Calculated properties

According to PBEsol ΔSCF, scaled to measurement, K<sub>3</sub>GdI<sub>6</sub> (potassium gadolinium iodide) (space group #5) has a predicted lowest Ce³⁺ 4f → 5d excitation energy of 3.37 eV. At the DFT-r2SCAN level, K<sub>4</sub>W<sub>4</sub>O<sub>13</sub> (potassium tungsten oxide) (space group #63) shows a density of 6.59 g/cm3, a formation energy with respect to competing phases of 12 meV atom⁻¹, a cohesive energy per atom of 5.79 eV per atom and a density of states at the Fermi energy of 0.16 per eV per atom. According to DFT-HSE06, LiAgMg<sub>3</sub>Ge<sub>2</sub>S<sub>8</sub> (space group #81) has a calculated direct gap E<sub>g</sub>^dir of 3.10 eV and a calculated E<sub>gap</sub> with SO coupling of 2.99 eV. At the DFT-r2SCAN level, Mg5Nb4O15 (space group P1) shows a magnetization M of 0.00 Bohr magnetons per atom. At the DFT-PBEsol level, Nb2SiB2 (space group Pmmn) shows an elastic shear modulus of 194 GPa and an elastic modulus of 462 GPa. According to DFT-r2SCAN, InAl2Sb3 (space group Cmc21) has an elastic shear modulus of 28 GPa and an elastic modulus of 72 GPa. According to DFT-HSE06, KY(C<sub>2</sub>O<sub>4</sub>)<sub>2</sub>·4H<sub>2</sub>O (space group #88) has a calculated direct gap E<sub>g</sub>^dir of 5.29 eV and a calculated E<sub>gap</sub> with SO coupling of 5.27 eV. According to r2SCAN+rVV10, KCuO<sub>2</sub> (potassium copper oxide) (space group #63) has an enthalpy of formation of -1.18 eV per atom. According to DFT-r2SCAN, intermetallic NiAuGa<sub>4</sub> (space group #123) has a cell volume per atom of 16.7 Å3/atom. At the DFT-r2SCAN level, intermetallic Li<sub>3</sub>Mg<sub>2</sub>Ni<sub>2</sub> (space group #166) shows a cell volume per atom of 14.5 Å3/atom. At the DFT-r2SCAN level, PdSeBr (space group #131) shows an elastic shear modulus of 18 GPa and an elastic modulus of 47 GPa. At the DFT-r2SCAN level, intermetallic Sr<sub>3</sub>Ni<sub>2</sub>In<sub>3</sub> (space group #12) shows a density of 5.54 g/cm3, a formation energy with respect to competing phases of 41 meV atom⁻¹, a cohesive energy per atom of 3.12 eV per atom and a density of states at the Fermi energy of 0.48 per eV per atom. At the a learned potential, harmonic, on a structure that the potential relaxed and DFT didn't level, Ca2DyTaO6 (space group Pc) shows a MLIP-predicted lowest ω<sub>opt</sub>(Γ) (< 0 if imaginary) of 54 1/cm, an ω<sub>max</sub>(Γ) (MLIP, no LO-TO splitting) of 766 1/cm, a lowest cell-doubling zone-boundary phonon frequency (MLIP, imaginary modes shown as negative) of 32 1/cm, a wavenumber of the largest imaginary mode from a machine-learned force field (written as negative, 0 if absent) of 0 1/cm, a maximum phonon frequency (machine-learning potential) of 775 1/cm and an average vibrational frequency calculated with a machine-learned force field of 330 1/cm. At the DFT-HSE06 level, MgNi<sub>2</sub>O<sub>3</sub> (magnesium nickel oxide) (space group #71) shows a magnetization M of 0.00 Bohr magnetons per atom. According to G0W0@r2SCAN (with r2SCAN's spin-orbit coupling added), Os<sub>3</sub>Ga<sub>2</sub>As<sub>5</sub> (osmium gallium arsenide) (space group #217) has a calculated min. direct gap (G0W0, incl. SOC) of 0.99 eV and a lowest direct bandgap relative to the fundamental bandgap (one-shot GW with spin-orbit interaction) of 0.42 eV. According to DFT-r2SCAN, HfV2C2 (space group R-3m) has a magnetization M of 0.00 Bohr magnetons per atom. According to DFT-r2SCAN, the (0001) surface of Lu2TlB3 (space group P-3m1) (remark: on the Lu side of (0001), nearest to Lu) has a r2SCAN E<sub>act</sub> for surface dissociation of H<sub>2</sub> (gas-phase initial state) of 0.2 eV and a r2SCAN saddle-point energy for H<sub>2</sub> dissociation of 0.20 eV. At the DFT-HSE06 level, CaGeO<sub>3</sub> perovskite (space group #62) shows a calculated direct gap E<sub>g</sub>^dir of 3.98 eV, a calculated E<sub>gap</sub> with SO coupling of 3.91 eV, a density of 5.17 g/cm3 and a formation energy with respect to competing phases of 95 meV atom⁻¹. In the lab, it shows a density of 5.17 g/cm³ (perovskite). At the r2SCAN+rVV10 level, BiAl(BO3)2 (space group R-3) shows a density of 5.81 g/cm3, a formation energy with respect to competing phases of 6 meV atom⁻¹ and a cohesive energy per atom of 6.13 eV per atom. According to DFT-r2SCAN, mullite-type Bi<sub>2</sub>Ga<sub>4</sub>O<sub>9</sub>(0 0 1) surface has an E<sub>surf</sub> of 0.80 J/m^2. According to DFT-r2SCAN, SrGeO<sub>3</sub> (space group #2) has an enthalpy of formation of -2.50 eV per atom. At the DFT-r2SCAN level, Na2MgSiSe4 (space group C2) shows a density of 3.34 g/cm3, a formation energy with respect to competing phases of 24 meV atom⁻¹ and a cohesive energy per atom of 3.44 eV per atom. According to DFT-HSE06, PbVO<sub>3</sub> (lead vanadium oxide) (space group #99) has a calculated direct gap E<sub>g</sub>^dir of 3.32 eV. At the DFT-r2SCAN level, Ta<sub>6</sub>Ni<sub>16</sub>Ge<sub>7</sub>C (space group #225) (remark: the magnetic order is undecided) shows a magnetization M of 0.04 Bohr magnetons per atom.